Calculated properties

## PbCoSc₂ (P4/mmm)
HSE06 results
spin polarization near the Fermi level: -7.88 %

## InCuSb (I4mm)
TASK results
DOS near EF (about ±0.2 eV): 0.350 states/eV per atom
Fermi-surface average of vF: 10.54 10⁵ m/s

## PtSn₂VS₈ (P3̄m1), FM state
r²SCAN+rVV10 results
highest spin magnetic moment among all atomic sites: 1.349 μ_B

## Ta2SnS6 (P-1)
SevenNet-l3i5 (machine-learned potential) results
remark: doubtful: it includes the strain energy of another functional's geometry
ΔE vs. C2/m order: 13.76 meV/atom

## RuIr₅Ta₂Ge₄ (I4/mmm), biaxial ε∥ = +0.8%, (001) plane
r2SCAN results
calculated bandgap energy: 0.00 eV

## C₁₀H₂F₄O₂S (P1̄)
r²SCANh results
calculated lowest direct bandgap: 4.093 eV

## Co4Ga3Sn (R-3m)
MACE-MPA-0 (machine-learned potential) results
lowest optical-branch frequency at the BZ center (negative for an imaginary mode): 93.68 cm⁻¹

## SrGeV2O8 (P-3)
PET-MAD-S 1.6+D3(BJ) (machine-learned potential) results
remark: without LO-TO splitting
highest Γ-point phonon frequency: 974 cm⁻¹

## NaInHfF6 (P312), +3% biaxial strain in the (10-10) plane
HSE06 results
c: 5.912 angstrom
volumetric mass density: 4.013 g/cm3
avg. NN distance rNN: 2.123 angstrom
min. In–1NN distance: 2.809 angstrom
distance from indium to the furthest atom in its first coordination sphere: 2.949 angstrom
relative change in the (101̄0) interplanar spacing: -2.616 %

## PtNi4Al5 (P4/m)
EAM (force field) results
remark: doubtful: it relaxed to a cell whose proportions differ from the given one's by over 8%
volume per atom: 13.7 Å^3/atom

## double perovskite TaLa₂NaO₆, +3% shear deformation between [010] and [001]
PBEsol results
strain energy Es: 2.474 meV/atom
shear stress: 1.925 GPa

## TlPd₂Pt (P4/mmm)
PET-OMAD-S (machine-learned potential) results
volume per atom: 16.2 Å^3/atom

## NiGe₂ (Cmce)
v2-sregTM results
DOS near EF (about ±0.4 eV): 0.372 states/eV per atom

## Mg2Cd2ZnS5 (Cm)
LDA results
average electron effective mass: 0.19 m_0

## TaRuCoGa (P-42m)
MACE-MPA-0 (machine-learned potential) results
formation energy per atom: -0.41 eV per atom

## Co₃FeSi₂ (C2/m), C2/m atomic arrangement with 41% mixed pairs
PET-OMat-S (machine-learned potential) results
remark: doubtful
ΔE relative to the C2/m ordered structure (47% unlike pairs): 53.58 meV/atom

## B2 PdY
PBEsol results
GH: 35.09 GPa
Hill-averaged Young's modulus: 94.30 GPa
ν (Hill average): 0.344
aggregate compressional wave velocity VP: 4.337 km/s
transverse sound velocity vt of the polycrystalline aggregate: 2.118 km/s
ΘD (elastic): 257.9 K

## cubic double perovskite WMgBa₂O₆
PBEsol results
volume per atom: 13.1 Å^3/atom
measured: volume = 13.32 Å³/atom (diffraction)

## Hg₂PdNi (P4/mmm)
MS-PBEl results
remark: doubtful
Fermi-surface average of vF: 4.772 10⁵ m/s

## Ni₅Cu₅Co₂ (C2/m)
r2SCAN results
DOS near EF (about ±0.4 eV): 0.840 states/eV per atom
spin polarization near the Fermi level: -60.22 %
highest spin magnetic moment among all atomic sites: 2.044 μ_B

## K2PdS2 (Cmc21)
HSE06 results
calculated bandgap energy: 2.31 eV

## Au₂SmGe₂ (I4/mmm)
TM results
DOS near EF (about ±0.2 eV): 1.349 states/eV per atom
spin polarization near the Fermi level: 77.66 %
highest spin magnetic moment among all atomic sites: 5.355 μ_B

## Ca₂SiTe₄ (Imma), Imma atomic arrangement with 46% mixed pairs
r²SCAN-L results
DOS near EF (about ±0.4 eV): 0.416 states/eV per atom

## Rh₂NiZr (Pmmm)
r2SCAN results
formation energy per atom: -0.65 eV per atom